First-principles data

Within SevenNet-0 (machine-learned potential), Al5 As5 Ga1 Sb1 (P3m1) (-1.5% biaxial strain in the (0001) plane) is found to have a V/N of 24.1 Å3/atom.
La2CdCu (P4/mmm) was studied in r2SCAN, where its V/N equals 27.1 Å3/atom.
Within r2SCAN+rVV10+SOC, CsHF2 (R-3m) is found to have a V/N of 22.8 Å3/atom.
Within PBEsol, TaW2 (Cmme) is found to have a V/N of 16.2 Å3/atom.
K3 Rb1 Se4 Zn2 (Cm) was studied in MACE-MPA-0+D3(BJ) (machine-learned potential), where its V/N equals 29.3 Å3/atom.
Within MACE-MPA-0 (machine-learned potential), Ge3 In2 La2 Si1 (P3m1) is found to have a V/N of 24.9 Å3/atom.
stishovite (silicon dioxide) (P4₂/mnm) was studied in r2SCAN, where its V/N equals 7.8 Å3/atom. In experiments on it, the volume is 7.77 Å³/atom (diffraction).
Within r2SCAN, AgReO₄ (silver perrhenate) (I4̄) is found to have a V/N of 28.4 Å3/atom. When AgReO4 (I41/a) is measured, the volume is 14.18 Å³/atom (297 K, diffraction).
Within PET-OMat-S (machine-learned potential), Cu2 In2 Mg1 S5 (Cm) is found to have a V/N of 22.0 Å3/atom.
Within SCAN+rVV10, Cs1 Te1 (Pbam) is found to have a V/N of 44.2 Å3/atom.
Cs2 Pd2 Rb1 S4 Tl1 (Cm) was studied in r2SCAN, where its V/N equals 28.3 Å3/atom.
Within HISS, Al5N2Sb2P (Cm) is found to have a V/N of 17.9 Å3/atom.
IrCoCuAl (F-43m) was studied in PBEsol, where its V/N equals 12.2 Å3/atom.
O1 Ra3 S5 Sr3 (Cm) was studied in PBEsol, where its V/N equals 28.6 Å3/atom.
Within SevenNet-0 (machine-learned potential), Na5H4Cl (Immm) is found to have a V/N of 16.6 Å3/atom.
Within PET-OMAD-S+D3(BJ) (machine-learned potential), Ba1 H1 Mg1 P1 (P6₃mc) (-2% biaxial strain in the (0001) plane) is found to have a V/N of 21.0 Å3/atom.